Formula & Symmetry & System & measured & Functional & Remark & Result \\
\hline
MgCdSc$_4$O$_8$ & F-43m & - & - & PBEsol & without LO-TO splitting & highest Γ-point phonon frequency 644 cm⁻¹ \\
WMoSe$_3$S & - & two-dimensional structure & - & PBE & doubtful & E$_{vac}$ − E$_{CBM}$ 3.90 eV \\
MnCoNi$_6$ & C2/m & - & - & PBEsol & - & average DOS within approximately ±0.2 eV of the Fermi level 1.327 states/eV per atom; spin polarization near the Fermi level -63.13 %; maximum atom-resolved spin moment 3.104 μ_B \\
Na$_5$SrCaP$_3$ & I-4m2 & - & - & PET-OMat-S+D3(BJ) (machine-learned potential) & - & elastic stiffness constant C$_{44}$ 20.37 GPa; Poisson's ratio from the Hill-averaged bulk and shear moduli 0.225; longitudinal acoustic velocity (polycrystalline average) 4.931 km/s; polycrystalline shear wave velocity 2.937 km/s; Debye characteristic temperature from elastic data 333.4 K \\
SnGeSi$_2$O$_8$ & P1 & (001) plane strained biaxially by +1%, remaining dimensions unchanged & - & HSE06@PBE & - & calculated E$_g$^dir 4.899 eV \\
ZrGeO$_4$ (zirconium germanate) & P-4m2 & - & - & PBE & - & electron effective mass 0.26 m_0 \\
Y$_3$Rh$_2$CoGa$_8$ & Immm & - & - & PBE & - & net magnetization 0.04 Bohr magnetons per atom \\
ordered MoSe$_{1.5}$Te$_{0.5}$ & P3m1 & (0001) plane strained biaxially by +1.5% & MoSe1.5Te0.5 (alloy, P63/mmc): optical gap = 1.42 eV (1 layer, photoluminescence peak) & HSE06@PBE & - & calculated E$_g$^dir 1.514 eV \\
Na$_3$AgO$_3$ & P4$_2$/mnm & - & - & SevenNet-l3i5 (machine-learned potential) & - & lowest Γ-point phonon frequency excluding acoustic modes (imaginary reported as negative) 58.62 cm⁻¹ \\
Cd3HgZn2Te6 & P3m1 & at 3 GPa & - & SCAN & - & hole effective mass m$_h$* harmonically averaged over directions 0.164 m_0 \\
NaCrO$_2$ (sodium chromite) & C2/m & (001) plane strained biaxially by -3% & - & LDA & - & maximum atom-resolved spin moment 2.799 μ_B \\
HfWZr2Si4 & Pm & - & - & PBE & - & volumetric mass density 8.207 g/cm3; average nearest-neighbor distance 2.562 Å; length of lattice vector a 5.182 Å; lattice parameter b 3.807 Å; c lattice constant 6.742 Å; conventional-cell β 91.42 ° \\
Sn2SiS4 & P21/c & - & band gap = 2.0 eV (monoclinic) & HSE06@PBE & - & calculated E$_g$^dir 2.574 eV \\
InGa$_2$Bi$_3$ & P3m1 & - & - & optB88-vdW & - & average DOS within approximately ±0.2 eV of the Fermi level 0.139 states/eV per atom \\
AlBNAs & Pmm2 & - & - & PBE & - & average DOS within approximately ±0.2 eV of the Fermi level 0.201 states/eV per atom; avg. Fermi velocity v$_F$ 8.294 10⁵ m/s \\
GaVS$_2$Se$_2$ & P2/m & - & - & PBE+D3(BJ) & - & net magnetization 0.06 Bohr magnetons per atom \\
Cu$_2$SnBi & P-6m2 & - & - & PBE & - & lowest Γ-point phonon frequency excluding acoustic modes (imaginary reported as negative) 77.83 cm⁻¹ \\
GeTiO4 & P312 & +0.5% biaxial strain in the (0001) plane & - & r²SCAN & - & electron effective mass 1.94 m_0 \\
Pb$_3$HfSn$_2$O$_9$ & P4/mmm & at 2.5 GPa & - & HSE06@PBE & - & calculated E$_g$^dir 3.919 eV \\
PdPtGeSi & Pm & - & - & PET-OMAD-S (machine-learned potential) & - & atomic volume 15.4 Å^3/atom \\
TiCrCN & P4/mmm & - & - & PBE & not the ground state & longitudinal acoustic velocity (polycrystalline average) 9.243 km/s; polycrystalline shear wave velocity 5.589 km/s; Debye characteristic temperature from elastic data 870.2 K \\
cubic perovskite lithium barium fluoride & - & [110], [001] shear strain component = +3% & unstrained LiBaF3 (Pm-3m): band gap = 9.8 eV & GW (G0W0 from PBE) & - & calculated E$_g$^dir 9.795 eV \\
rutile germanium dioxide & P4$_2$/mnm & -0.8% [100] uniaxial strain & - & PET-MAD-S 1.6 (machine-learned potential) & - & total energy per atom referenced to zero strain 0.396 meV atom⁻¹; axial stress under uniaxial loading (tensile positive) -1.730 GPa \\
ZrSn$_2$S$_6$ & - & two-dimensional structure, both in-plane lattice constants changed by -1% & - & PBE & - & average nearest-neighbor distance 2.573 Å; separation of the outermost nuclei along the surface normal 3.013 Å; smallest first-neighbour distance of zirconium 2.569 Å; distance from Zr to its farthest first-shell neighbor 2.619 Å \\